When a Zn atom occupying an In lattice site (Zn$_{\mathrm{In}}$) in Ir$_{3}$In (Pm-3m, no. 221) (site fraction 1/8) is calculated with LAK, the density of states within about 0.4 eV of the Fermi energy is 0.894 states/eV per atom.
When magnesium indium selenide (R-3m, no. 166) is calculated with rev-vdW-DF2, the theoretical smallest direct gap is 0.278 eV.
We ran GGA-PBE on the (11-20) Hf$_{2}$CN surface (R-3m, no. 166) (thickness t = 8.0 Å) and found that its theoretical energy band gap is 0.00 eV.
When an In atom occupying a Ge lattice site (In$_{\mathrm{Ge}}$) in hafnium germanate (Cmmm, no. 65) (site fraction 1/4) is calculated with PET-MAD-S 1.6 (machine-learned potential), the energy of substitution is 1.48 eV.
When a neutral missing La atom (V$_{\mathrm{La}}$) in LaIrSi$_{3}$ (I4mm, no. 107) (25-atom supercell, referenced to the pure elements) is calculated with GGA-PBEsol, the formation energy E$_{f}$ is 4.75 eV.
When Te substituting for Sb (next to 2 Al, 1 Ga and 1 In) in AlInGa2Sb4 (Pm) (6.25% Te) is calculated with GGA-PBE, the cell length a is 6.353 Å, the b-axis lattice constant is 4.494 Å, the c-axis length is 8.962 Å, the doped-site bond distance d$_{avg}$, averaged over the 4 nearest neighbours is 2.848 Å and the atomic volume change ΔΩ/Ω$_{0}$ is 1.132 %.
When a 2D sheet of boron nitride (Fmm2, no. 42) (number of layers: 3) is calculated with HSE06@PBE, the theoretical smallest direct gap is 5.530 eV. In the lab, BN (hexagonal layered, P63/mmc) shows a smallest direct gap of 6.36 eV (film, 300 K, photocurrent excitation spectroscopy).
When the (11-20) surface of wurtzite HgTe (P63mc) (11.5 Å film) is calculated with GGA-PBE (remark: doubtful: it includes the strain energy of another functional's geometry), the specific surface energy is 0.07 J/m².
We ran MACE-MPA-0 (machine-learned potential) on the (110) Heusler TiFe$_{2}$Sn surface (thickness t = 4.2 Å) and found that its specific surface energy is 1.68 J/m².
We ran r2SCAN+D3(BJ) on a Nb atom occupying a Zr lattice site (Nb$_{\mathrm{Zr}}$) (site 1 of 2) in ordered Hf$_{0.25}$Zr$_{0.75}$O$_{2}$ (I-42m, no. 121) (site fraction 1/12) (remark: doubtful: it includes the strain energy of another functional's geometry) and found that its energy of substitution is 3.40 eV.
We ran DFT-LDA on a N atom occupying an O lattice site (N$_{\mathrm{O}}$) in copper(II) oxide (P4$_{2}$/mmc, no. 131) (doped with 12.5% nitrogen) and found that its cell length a is 2.855 Å, its c-axis length is 5.041 Å, its doped-site bond distance d$_{avg}$, averaged over the 4 nearest neighbours is 1.880 Å and its atomic volume change ΔΩ/Ω$_{0}$ is -0.684 %.
We ran PBE+D3(BJ) on the (110) zinc-blende aluminium phosphide surface (F-43m, no. 216) (thickness t = 5.8 Å) and found that its electron affinity (EA) is 5.19 eV.
When the (110) 3C-elemental silver surface (thickness t = 7.2 Å) is calculated with DFT-LDA, the density of states at the Fermi energy is 0.266 states/eV per atom.
When a sheet of Mo4Se3STe4 is calculated with GGA-PBEsol (remark: doubtful), the hole effective mass (harmonic mean over directions) is 0.936 mₑ.
When a neutral Al vacancy in In2AlN3 (P3m1) (24-atom cell) is calculated with GGA-PBE, the cell spin magnetic moment is 3 μB and the largest local magnetic moment (spin contribution) is 0.891 μB.
When Au$_{2}$Cu$_{5}$ (C2/m, no. 12) is calculated with EAM (force field) (remark: doubtful: it relaxed to a cell whose proportions differ from the given one's by over 8%; without LO-TO splitting), the maximum zone-center phonon frequency (no LO-TO splitting) is 259 cm-1.